[r²SCAN+rVV10] ScBi2S4I [P4/mmm, #123] (remark: doubtful: it includes the strain energy of another functional's geometry): E_f = -0.8 eV atom⁻¹
[r2SCAN] NaSr2SiI [P4mm, #99] (remark: without LO-TO splitting): highest optical phonon frequency at Γ = 276 1/cm
[PET-OMat-S+D3(BJ) (machine-learned potential)] KLaTi2O6 [P4/mmm, #123], +1.2% equibiaxial strain in (001): atomic volume = 12 A^3/atom
[SCAN] PtNiCuAl [P4mm, #99]: average DOS within approximately ±0.2 eV of the Fermi level = 0.464 states/eV per atom, mean magnitude of the group velocity on the Fermi surface = 4.640 10⁵ m/s
[PBEsol] CoNi3Al4 [R-3m], +3% biaxial strain in the (0001) plane: atomic volume = 12 A^3/atom
[LDA] ordered CdS0.625Se0.375 [Pm, #6], [001] axis strained uniaxially by +1%: cell parameter a = 6.748 Å, lattice constant b = 4.128 Å, lattice parameter c = 14.53 Å, ρ_calc = 5.319 g/cc, mean nearest-neighbour distance = 2.522 Å, shortest Se–neighbor distance in the first coordination shell = 2.589 Å
[PBE] TiSi2O6 [C2, #5], -1% equibiaxial strain in (001): maximum distance from O to its first-shell neighbors = 1.813 Å, out-of-plane strain normal to (001) = 0.202 %
[PET-OMat-S+D3(BJ) (machine-learned potential)] ordered Hf0.5Zr0.5Se2 [C2/m, #12], +1.5% biaxial (100) strain at constant perpendicular cell length: lowest zone-center optical phonon frequency (negative if imaginary) = 59.47 1/cm
[PET-OMat-S (machine-learned potential)] GaAl2 [P-3m1], -1.2% biaxial strain in the (0001) plane (remark: without LO-TO splitting): highest optical phonon frequency at Γ = 263 1/cm
[PET-MAD-S 1.6 (machine-learned potential)] SbTe2I [Pmma]: bulk modulus = 22 GPa
[PBEsol] α-quartz SiO2 [P3221], -1% biaxial strain in the (0001) plane: lowest zone-center optical phonon frequency (negative if imaginary) = 124.9 1/cm
[Stillinger-Weber (force field)] zinc-blende ZnS, +1.5% equibiaxial strain in (110): atomic volume = 20 A^3/atom; vs lab value: unstrained ZnS (F-43m): volume 19.78 Å³/atom (diffraction)